Computed values

| Crystal | Symmetry | System | Functional | Remark | Result | experiment |
|---|---|---|---|---|---|---|
| cesium rubidium manganese hydride CsRbMnH6 | F-43m, #216 | at the lattice parameters of CsKMnH6 | SCAN | - | net moment 0.3 μB/atom | - |
| titanium monosilicide | Cmmm, #65 | - | r2SCAN meta-GGA | - | volume 14 Å³/atom | - |
| wurtzite cadmium(II) sulfide | P6_3mc, #186 | biaxial ε_∥ = -0.8%, (0001) plane | PET-MAD-S 1.6+D3(BJ) (machine-learned potential) | without LO-TO splitting | top optical phonon 310 cm-1 | CdS (F-43m): highest zone-centre phonon 246 cm⁻¹ (film, 4.1 nm, 100 K, in situ resonant Raman) |
| intermetallic TiMoRu2 | P4/mmm, #123 | - | DFT (PBEsol) | - | bulk modulus 268 GPa | - |
| SnP | I4mm | - | PET-OMat-S (machine-learned potential) | - | energy of formation 0.0 eV/atom | - |
| silver vanadium niobium oxide Ag2VNbO6 | Fm-3m, #225 | - | DFT (PBEsol) | - | mean electron mass 0.27 m_e | - |
| tin | Imma, #74 | - | r2SCAN meta-GGA | - | volume 28 Å³/atom | Sn (I41/amd): volume 27.06 Å³/atom (298 K, diffraction) |
| intermetallic CoAg | P-6m2, #187 | - | PET-OMat-S (machine-learned potential) | - | energy of formation 0.4 eV/atom | - |
| barium chromium antimonide BaCrSb2 | I4/mmm, #139 | - | DFT (PBEsol) | - | density of states within about 0.2 eV of the Fermi level 0.784 states/eV per atom; largest spin moment on one atom 3.956 μB | - |
| B3NP2 | Cmc2_1, #36 | - | DFT-LDA | doubtful: it includes the strain energy of another functional's geometry | energy of formation -0.4 eV/atom | - |
| GeSiO4 | F-43m | - | PBE+rVV10L | doubtful | hole mass (harmonic mean over directions) 1.764 m_e | - |
| alpha-V2O5 | Pmmn | +1% biaxial strain in the (100) plane | DFT (PBEsol) | - | hole mass (harmonic mean over directions) 3.216 m_e; energy relative to the unstrained cell 0.668 meV/atom; mean in-plane stress, positive in tension 1.030 GPa | - |